First-principles data

When CaCl4NaRb (space group P4_122, tetragonal) is calculated with r2SCAN+rVV10, the net magnetic moment μ is 0.00 μB per atom.
Experimentally, SrGa2Te4 (Cccm) has a volume of 32.54 Å³/atom (diffraction). We ran r2SCAN on SrGa2Te4 (space group Cccm) and found that its V/N is 33.8 A^3/atom.